| compound | space group | system | method | remark | result | experimental value |
|---|---|---|---|---|---|---|
| Cu5Zn4Ga | C2/m, monoclinic | - | DFT-r2SCAN | - | volume 13 Å³ per atom | - |
| Na2IrC | P-3m1, trigonal | - | r²SCAN+rVV10 | - | net moment 0.0 μB per atom | - |
| RbK2Te3 | Cmcm, orthorhombic | - | r²SCAN+rVV10 | - | net moment 0.0 μB per atom | - |
| NaLi2Br3 | Cc, monoclinic | - | DFT-r2SCAN | - | electronic permittivity 2.55; lowest optical vibration at Γ 44 cm⁻¹; highest vibration at Γ, with the longitudinal shift 381 cm⁻¹; mean frequency of the polar vibrations 154 cm⁻¹ | - |
| YRh6Ge4 | P-6m2, hexagonal | - | DFT-r2SCAN | - | density 9.80 g/cm³; energy above competing phases -37 meV/atom; cohesive energy 5.53 eV/atom; states at Fermi level 0.35 per eV per atom | - |
| K2BaSnS4 | Cm, monoclinic | - | DD-r²SCANH with spin-orbit coupling | - | excess of the least direct gap over the band gap by DD-r2SCANH 0.00 eV | - |
| BaCu2S2 | P-3m1, trigonal | - | DFT-r2SCAN | - | net moment 0.0 μB per atom | - |
| Ba2Pd4Sb2S | P-3m1, trigonal | - | DFT-r2SCAN | - | net moment 0.0 μB per atom | - |
| Ba3Au2O6 | C2/m, monoclinic | - | DFT-HSE06 | - | theoretical band gap 3.1 eV | - |
| Sr2ScAsO6 | P-3m1, trigonal | - | DFT-r2SCAN | - | energy of formation -2.8 eV per atom | - |
| PdGeS | Pca21, orthorhombic | - | DFT-r2SCAN | - | net moment 0.0 μB per atom | - |
| vacancy-ordered double perovskite Cs2TeCl6 | - | - | r²SCAN+rVV10 | - | change of the mean refractive index with pressure 56.60 10⁻³ per GPa; largest stress-optic coefficient 20.9 per TPa; largest acousto-optic figure of merit for longitudinal sound 63.43 10⁻¹⁵ s³/kg; largest Brillouin figure n⁷p²/ρv 589.9 10⁻⁹ m² s/kg | - |
| NdPt2O4 | P42/mmc, tetragonal | - | r²SCAN+rVV10 | 4f levels left out | theoretical band gap 0.0 eV | - |
| TmPt2Al | Fm-3m | element: Al | r²SCAN, with a core hole | - | mean Al 2p3/2 binding energy with a core hole 73.21 eV; range of the Al 2p3/2 binding energies over the sites 0.00 eV | - |
| GeP | P63/mmc, hexagonal | - | DFT-HSE06 | - | theoretical band gap 0.5 eV | GeP (C2/m): band gap = 0.9 eV |
| Ca2Ir3Al9 | Cmcm, orthorhombic | - | DFT-r2SCAN | - | energy of formation -0.8 eV per atom | - |